Simulation summary

CaLa2TiO6 (calcium lanthanum titanium oxide) (R3, rhombohedral) | SevenNet-l3i5 (machine-learned potential) | elastic constant C44 52.17 GPa | Poisson's ratio (Hill average) 0.280 | longitudinal speed of sound in a polycrystal 5.552 km/s | transverse speed of sound in a polycrystal 3.070 km/s | elastic Debye temperature 421.5 K
WTiSn2S8 (tungsten titanium tin sulfide) (C2/m, monoclinic) | HSE06 | formation energy -0.62 eV per atom
O2 S1 Se1 Sn1 Sr2 (Cm, monoclinic), +1% biaxial strain in the (100) plane | r2SCAN | volume 21.0 Å³ per atom
H2 Sr2 Te1 (I4/mmm, tetragonal) | PBEsol0 | calculated smallest direct gap 3.266 eV
NaTl3Br4 (Cmmm), +3% uniaxial strain along [010], other dimensions held | r2SCAN0+SOC | calculated smallest direct gap 3.409 eV
Ba3TaN3 (barium tantalum nitride) (Cmcm, orthorhombic) | HSE12s | calculated band gap 1.02 eV
C3 Lu2 N6 (R32, rhombohedral), +0.75% biaxial strain in the (10-10) plane | AM05 | calculated band gap 3.49 eV
Br2 Cl1 Sc1 (C2/m, monoclinic) | r2SCAN+D3(BJ) | calculated band gap 3.24 eV
Ca2PbSnO6 (calcium lead tin oxide) (P21/c, monoclinic) | r2SCAN | mean distance from Ca to its 8 nearest neighbours 2.553 Å
Ga2Al3N5 (gallium aluminum nitride) (R3m, rhombohedral), at 6 GPa | LAK | calculated band gap 4.01 eV; vs experiment: Al0.6Ga0.4N (alloy, wurtzite, P63mc): band gap 4.72 eV (film, 295 K, optical transmission)
cubic antiperovskite Sr3SnO | PBEsol (remark: without LO-TO splitting) | highest zone-center phonon 247 cm⁻¹
NiAu2CuSn2 (Immm), +2.25% uniaxial strain along [001] | HSE06 | lowest optical phonon at the zone centre (negative if imaginary) 44.41 cm⁻¹
CuInSn intermetallic (F-43m, cubic) | RPA@r2SCAN | formation energy -0.02 eV per atom
Sr2Ga3Al4Si (P-4m2) | PBEsol | volume 20.7 Å³ per atom
alpha-CuInSe2 | HSE06 | calculated smallest direct gap 0.763 eV; vs experiment: band gap 1.04 eV (chalcopyrite, 300 K)
Al3 As2 P1 (Cmc21, orthorhombic) | PBEsol (remark: without LO-TO splitting) | highest zone-center phonon 420 cm⁻¹